Er2Cu2O5 (Pna21): calculated and measured properties

Volume. Measurements give 12.95 Å³/atom (diffraction). Calculations give 12.72 Å³/atom with r2SCAN+U and 12.71 Å³/atom with r2SCAN.